First-principles data

[PET-OMat-S (machine-learned potential)] orthorhombic LaTiSi₂ (space group Pmn2₁): V/N = 19.7 Å3/atom
[SevenNet-l3i5 (machine-learned potential)] monoclinic SnGe₃S₅Se₃ (space group Cm): modulus of rigidity (Hill average) = 19.94 GPa, E_Hill = 50.72 GPa, maximum phonon frequency at Γ (simulation cell) = 313.0 1/cm, energy of mixing ΔE_mix (reference states: Sn₄S₅Se₃ and Ge₄S₅Se₃, both in space group Cm) = 6.129 meV per atom
[rigid-ion Morse (force field)] monoclinic SnGe₂O₆ (space group C2): V/N = 18.2 Å3/atom
[HSE06@PBE] MgZnO2 (space group C2/m), neutral O vacancy (next to 4 Mg and 2 Zn), 24-atom cell: calculated widest band gap in the vicinity of the Fermi level = 2.289 eV, calculated electronic gap between occupied and empty levels = 2.289 eV; vs experiment: Mg0.5Zn0.5O (alloy): band gap = 4.5 eV (film, metastable solid solution)
[PBEsol+D3] trigonal magnesium germanium nitride (MgGeN₂) (space group P3m1), (112̄0) facet, 11.2-Å-thick slab: ionization energy = 4.56 eV
[DFT-PBE] nickel (Ni), (001) facet, 5.3-Å-thick slab: density of states within about 0.2 eV of the Fermi energy = 1.650 states/eV per atom, spin polarisation in the vicinity of the Fermi level = -77.95 %, highest spin moment of any atom = 0.788 Bohr magnetons
[DFT-PBEsol] orthorhombic W₂MoSi₆(110) (space group Fmmm), 3.9-Å-thick slab: specific surface energy = 2.82 J/m²
[PET-MAD-S 1.6 (machine-learned potential)] monoclinic Nb₄TaC₂N₃ (space group Pm): V/N = 11.1 Å3/atom
[PET-OMat-S (machine-learned potential)] ramsdellite MnO2 (space group Pnma), (001) surface, 9.2 Å film (remark: not the ground state): specific surface energy = 0.66 J/m²
[DFT-PBEsol] orthorhombic NiIrSi₂(100) (space group Pmn2₁), 3.4-Å-thick slab: density of states within about 0.2 eV of the Fermi energy = 0.707 states/eV per atom
[DFT (LDA)] orthorhombic In₂Al₃As₅ (space group Imm2): directionally averaged hole effective mass (harmonic mean) = 0.134 m_0
[DFT-PBEsol] LaPt2GeSi (space group Pmm2): compression modulus = 150 GPa
[DFT-PBE] L10 NiFe(101) (space group P4/mmm), 8.2-Å-thick slab: average nearest-neighbor distance ⟨dNN⟩ = 2.475 Å, height difference between the highest and lowest nuclei in the film = 6.145 Å, closest atom–atom distance = 2.471 Å
[DFT-PBEsol] tetragonal palladium tetrafluoride (PdF₄) (space group I4₁md): lattice constant a = 6.579 Å, unit cell dimension c = 5.925 Å, crystal density = 4.725 g/cm3, average nearest-neighbor distance ⟨dNN⟩ = 1.895 Å, closest atom–atom distance = 1.855 Å
[DFT-PBEsol] monoclinic Mo₄SSe₇ (space group Cm), two-dimensional crystal, 1-layer-thick film: effective mass of electrons = 0.51 m_0
[HSE06@PBE] aluminum oxide (Al₂O₃), (100) surface slab, thickness ~12 Å, In replacing the outermost Al atoms: electron affinity = 2.95 eV
[vdW-DF-cx] AgPS3 (space group C2/m): calculated direct band gap = 1.709 eV
[WC] rhombohedral GeCrTe₃ (space group R3̄): highest spin moment of any atom = 3.148 Bohr magnetons; vs experiment: ordered moment = 3 μB (layered van der Waals crystal, ferromagnetic, single crystal, for Cr, 10 K, magnetization)
[DFT-PBEsol] wolframite InTaO4 (space group P2/c), neutral In vacancy, 24-atom cell: M_tot per cell = 3 Bohr magnetons, highest spin moment of any atom = 0.536 Bohr magnetons
[HSE06+D3(BJ)] gamma-alane(010), 7.3-Å-thick slab (remark: doubtful: the cells may differ in a second way, such as a distortion that only some of them made, so their differences needn't come from the stated change): calculated direct band gap = 3.842 eV; vs experiment: bulk AlH3 (R-3c): optical gap = 3.72 eV (powder, UV-vis diffuse reflectance absorption edge)
[DFT-PBEsol] wurtzite InAs (space group P63mc), (10-10) surface, 11.2 Å film: ionization energy = 4.87 eV; vs experiment: InAs (F-43m): ionisation energy = 5.31 eV (photothreshold)
[RPBE] monoclinic Ni₃Al₄(001) (space group C2/m), 4.5-Å-thick slab: density of states within about 0.2 eV of the Fermi energy = 0.605 states/eV per atom
[DFT-r2SCAN] tetragonal double perovskite Sr₂GaSbO₆(100), 11.0-Å-thick slab: average nearest-neighbor distance ⟨dNN⟩ = 2.032 Å, height difference between the highest and lowest nuclei in the film = 10.53 Å, closest atom–atom distance = 1.797 Å
[DFT-PBE] hexagonal CaFCl (space group P6₃/mmc): V/N = 18.7 Å3/atom; vs experiment: CaFCl (P4/nmm): volume = 17.23 Å³/atom (diffraction)